DFT results

| crystal | space group | system | functional | remark | result | lab value |
|---|---|---|---|---|---|---|
| AlPdPtMg(110) surface | F4̄3m | 8.7 Å slab | optB88-vdW | - | density of states within about 0.2 eV of the Fermi energy 0.358 states/eV per atom | - |
| orthorhombic magnesium germanium nitride | - | Sn_Ge, 1-in-8 replacement | SCAN | doubtful: it includes the strain energy of another functional's geometry | substitutional energy 1.11 eV | - |
| ordered Mg₀.₇₅Zn₀.₂₅Ga | P1̄ | Mg_Ga⁰, 32-atom cell, chemical potentials of the pure elements | SevenNet-l3i5 (machine-learned potential) | - | formation enthalpy 0.17 eV | - |
| AlScYN₃ | Cm | - | HSE06 | - | mass density 4.814 g/cm³; mean nearest-neighbor separation 2.127 Å; length of lattice vector a 16.34 Å; lattice constant b 3.145 Å; unit cell dimension c 5.720 Å; conventional-cell β 107.8 ° | - |
| Mo₃Ge₂Si₄ | I4/mmm | - | HSE06 | - | ΔE_f -0.41 eV/atom | - |
| CoZrGe(100) surface | P4/nmm | 9.5 Å slab | WC | - | density of states within about 0.2 eV of the Fermi energy 0.706 states/eV per atom | - |
| SrBiBS4 | C2/m | (001) surface, 14.6 Å film | HSE06 | - | conduction band minimum below the vacuum level 3.69 eV | - |
| La3Ga2Ge4 | - | (001) film, about 8 Å thick (on the ordered crystal's own axes) | GAM | - | work function φ 3.72 eV | - |
| Fe₈ReCo₇ | Fd3̄m | pair in the far arrangement | PBEsol | doubtful | pair interaction energy E_int (negative values indicate attraction) 0.221 eV | - |
| Mg₂BaSb₂ | C2/c | As_Sb, 1-in-16 replacement | HSE06 | doubtful: it includes the strain energy of another functional's geometry | substitutional energy -0.43 eV | - |
| Ga₄Au₆Sr | P6̄m2 | v_Ga⁰ (8-fold site), 33-atom cell, chemical potentials of the pure elements | LDA | doubtful: it includes the strain energy of another functional's geometry | formation enthalpy 1.76 eV | - |
| Ti₄Zr₃As₄ | Immm | - | MACE-MPA-0 (machine-learned potential) | - | B_0 169 GPa | - |
| Ni₅Si | Cmmm | - | r2SCAN | doubtful | lowest zone-centre optic mode frequency (negative when imaginary) 184.5 cm⁻¹ | - |
| FeLaSi₃(100) surface | I4mm | 4.1 Å slab | r2SCAN | - | mean nearest-neighbor separation 2.542 Å; film thickness t from the outermost nuclear positions 2.215 Å; minimum distance between any two atoms 2.358 Å | - |
| SbGaTe₃ | P2₁/m | two-dimensional (2D) nanosheet, 1 layer thick | SCAN+rVV10 | - | calculated energy gap 0.33 eV | - |
| InCu₄Sc | F4̄3m | Zn_Cu, 1-in-16 replacement | PBEsol | - | density of states within about 0.4 eV of the Fermi energy 0.320 states/eV per atom | - |
| Al₃Au₂NiZrSc₂ | Amm2 | - | LDA | - | density of states within about 0.2 eV of the Fermi energy 0.468 states/eV per atom | - |
| AlAg₂La₈ | C2/m | - | BLYP | - | density of states within about 0.4 eV of the Fermi energy 1.184 states/eV per atom | - |
| ordered Cd₀.₂₅Zn₀.₇₅O(100) surface | I4̄2m | 9.4 Å slab | HSEsol | - | calculated energy gap 1.20 eV | Cd0.25Zn0.75O (alloy, P63mc): band gap 2.46 eV (film, near-band-edge luminescence) |
| Ni (nickel) | R3̄m | (101̄1) slab, 10.5 Å slab | HISS | doubtful: it includes the strain energy of another functional's geometry | surface energy per unit area 1.23 J m-2 | Ni (Fm-3m): mean surface energy 2.28 J/m² |
| Al₅Rh₆Hf(010) surface | Cmmm | 6.3 Å slab | HSE06 | - | work function φ 4.76 eV | - |
| NiRuSi | Pnma | - | PBEsol | without LO-TO splitting | top zone-centre optical mode 405 cm⁻¹ | - |
| SnMgCa | P4/nmm | Ge_Sn, 1-in-8 replacement | r2SCAN | - | substitutional energy 0.10 eV | - |
| Hg5SSeTe3 | Cm | Bi substituting for Te (site 3 of 3), 1 in 9 | B3LYP | doubtful: the step to a band edge, which was taken from another method's bands, may not hold here | calculated HOMO-LUMO energy gap ΔE_HL 0.000 eV | - |